Sr2Au3Ge (space group R-3m) (+0.75% biaxial strain in the (0001) plane) was studied in SCAN, where its DOS within ~0.2 eV of E_F equals 0.372 states/eV per atom.

hcp cobalt (space group P6₃/mmc) ([1-100], [0001] shear strain component = +1.5%) was studied in r²SCAN, where its calculated VBM–CBM gap equals 0.00 eV. In experiments on unstrained Co (P63/mmc), the band gap is 0 eV (a metal, no gap).

Na4SeS (space group Pmmn) (2 + 2 superlattice) was studied in PET-MAD-S 1.6+D3(BJ) (machine-learned potential), where its volume per atom equals 23.7 A^3/atom.

Ti₃VSi₄ (space group Pmmm) was studied in GGA-PBEsol (remark: without LO-TO splitting), where its top zone-centre optical mode equals 410 cm⁻¹.

BaSrAu (space group P2/m) was studied in r²SCAN+SOC, where its volume per atom equals 46.4 A^3/atom.

Within SCAN, CuAgHgSnSe₄ (space group I-4) (remark: doubtful: it includes the strain energy of another functional's geometry) is found to have a ΔH_f of -0.26 eV atom⁻¹.

KRb₄CuO₂Se (space group P4/mmm) was studied in MACE-MPA-0 (machine-learned potential), where its Hill-averaged shear modulus G_H equals 11.10 GPa, its modulus of elasticity (Hill average) equals 28.50 GPa, its elastic stiffness coefficient c11 equals 37.22 GPa, its elastic stiffness coefficient c12 equals 7.65 GPa, its elastic stiffness coefficient c13 equals 14.30 GPa and its elastic stiffness coefficient c33 equals 58.53 GPa.

ScMoFe₄ (space group F-43m) was studied in r²SCAN+rVV10 (remark: doubtful), where its DOS within ~0.2 eV of E_F equals 1.095 states/eV per atom, its spin polarization near the Fermi level equals 43.47 % and its maximum site-projected spin moment equals 2.484 μ_B.

Within PET-OMat-S (machine-learned potential), ScInSe2 (space group P63/mmc) is found to have a lowest optical phonon frequency at Γ (imaginary shown as negative) of 35.44 cm⁻¹.

Within r²SCAN, CaSr3S4 (space group P4/mmm) is found to have a lowest optical phonon frequency at Γ (imaginary shown as negative) of 65.25 cm⁻¹.

TlCdRhCl₆ (space group P312) ((10-10) plane strained biaxially by +1%) was studied in SCAN+rVV10, where its volume per atom equals 27.7 A^3/atom.

Within r²SCAN, Ba2LaZrO6 (space group C2/m) (at 8 GPa) (remark: without LO-TO splitting) is found to have a top zone-centre optical mode of 729 cm⁻¹.

Within HSE, BaCaAg₄S₄ (space group C2/m) is found to have a lowest optical phonon frequency at Γ (imaginary shown as negative) of 42.10 cm⁻¹.

MoVRuC (space group P-3m1) was studied in optB86b-vdW, where its DOS within ~0.2 eV of E_F equals 0.738 states/eV per atom.

Within HSE03, KNa₂TlBr₂Cl₂ (space group P2/m) is found to have an electron band mass of 0.76 m_e.

Within r²SCAN, CaRu₂Zn₂B (space group P4/mmm) is found to have a ΔH_f of -0.27 eV atom⁻¹.

Ta₂W₃Ti₂ (space group R-3m) was studied in GGA-PBEsol, where its calculated VBM–CBM gap equals 0.00 eV.

Within r²SCAN+rVV10, Sn₂HgO₂Cl₂ (space group C2/m) is found to have an electron band mass of 0.55 m_e.

Within PET-OMAD-S+D3(BJ) (machine-learned potential), Cd2SrWO6 (space group C2/m) (remark: without LO-TO splitting) is found to have a top zone-centre optical mode of 798 cm⁻¹.

Within GGA-PBEsol, β-beryllium nitride ((0001) plane strained biaxially by -1.2%) is found to have a lowest optical phonon frequency at Γ (imaginary shown as negative) of 240.8 cm⁻¹.

Ba3Mg3Pd3ZnCd2 (space group Cm) was studied in GGA-PBEsol, where its volume per atom equals 26.7 A^3/atom.

Within r²SCAN, HfNb3C4 (space group Cmmm) is found to have a ΔH_f of -0.82 eV atom⁻¹.

Within OFR2, Ti₃VAl₂N₂ (space group P3m1) is found to have a volume per atom of 12.6 A^3/atom.

Within GGA-PBEsol, Mg₂AlIn₃O₈ (space group R-3m) (remark: without LO-TO splitting) is found to have a top zone-centre optical mode of 620 cm⁻¹.

Within PET-OMat-S+D3(BJ) (machine-learned potential), HfZr₂S₆ (space group C2/m) is found to have a Hill-averaged shear modulus G_H of 35.62 GPa, a modulus of elasticity (Hill average) of 89.01 GPa, a maximum zone-centre vibrational frequency of the computational cell of 407.9 cm⁻¹, a mixing energy relative to ZrS₂ and HfS₂ in the C2/m structure of 0.287 meV atom⁻¹, a Poisson's ratio (Hill) of 0.249 and an aggregate compressional wave velocity V_P of 4.775 km/s.

CdWN₂ (space group P6₃mc) (cell parameters taken from ZnWN₂) was studied in PET-OMat-S (machine-learned potential), where its lowest optical phonon frequency at Γ (imaginary shown as negative) equals -55.56 cm⁻¹.

Within r²SCAN, zinc-blende ZnTe (-2.4% [110] uniaxial strain) is found to have a calculated density of 5.678 g cm⁻³, an avg. NN distance r_NN of 2.630 angstrom, a shortest center-to-vertex distance in the Te coordination polyhedron of 2.630 angstrom, a distance from Te to its farthest first-shell neighbor of 2.644 angstrom and a mean transverse normal strain of 0.644 %. Experimentally, unstrained ZnTe (zincblende, F-43m) has a density of 5.64 g/cm³.

Ta₅W (space group P-3m1) (pressure: 8 GPa) was studied in EAM (force field) (remark: without LO-TO splitting), where its top zone-centre optical mode equals 174 cm⁻¹.

InGaAl2N4 (space group I-42m) (-1.2% biaxial strain in the (001) plane) was studied in GGA-PBEsol, where its lowest optical phonon frequency at Γ (imaginary shown as negative) equals 173.9 cm⁻¹.

Within HSE, SrIrRhS₆ (space group P312) is found to have a lowest optical phonon frequency at Γ (imaginary shown as negative) of -167.0 cm⁻¹.

Within r²SCAN, GaPV₂O₈ (space group C2/m) is found to have a lowest optical phonon frequency at Γ (imaginary shown as negative) of 123.0 cm⁻¹.

GeSi3 (space group Pmmn) (-1.5% biaxial strain in the (001) plane) was studied in GFN1-xTB (tight binding), where its volume per atom equals 22.2 A^3/atom.